Compound & Space group & Case & measured & Method & Volume [Å³/atom] \\
\hline
BeIn$_{2}$N$_{4}$Si & #82 & - & - & DFT-r2SCAN & 11.4 \\
AsRbZn & #187 & - & - & r2SCAN+rVV10 & 27.8 \\
Cd$_{8}$Mg$_{3}$SnTe$_{12}$ & #1 & - & - & HSEsol & 34.5 \\
ternary skutterudite Ge$_{3}$Ir$_{2}$S$_{3}$ & - & - & - & DFT-r2SCAN & 18.1 \\
strontium aluminum niobate (Sr$_{2}$AlNbO$_{6}$) & #225 & - & - & DFT-r2SCAN & 11.8 \\
Ba$_{7}$MgNb$_{16}$O$_{48}$ & #42 & - & - & r2SCANh & 13.9 \\
tetragonal yttrium pyrogermanate & - & - & volume = 13.02 Å³/atom (diffraction) & DFT-HSE06 & 13.1 \\
MgO$_{9}$V$_{4}$ & #85 & - & - & r2SCAN+U & 11.5 \\
Ag$_{2}$La$_{2}$Zn$_{15}$ & #166 & - & - & DFT-r2SCAN & 16.6 \\
GeTi$_{2}$Zr & #86 & nonmagnetic calculation & - & DFT-r2SCAN & 18.3 \\
Ga$_{2}$Y$_{3}$Zn & #164 & - & - & DFT-r2SCAN & 22.6 \\
barium phosphate (Ba$_{3}$(PO$_{4}$)$_{2}$) & #166 & - & volume = 14.63 Å³/atom (300 K, diffraction) & DFT-r2SCAN & 14.7 \\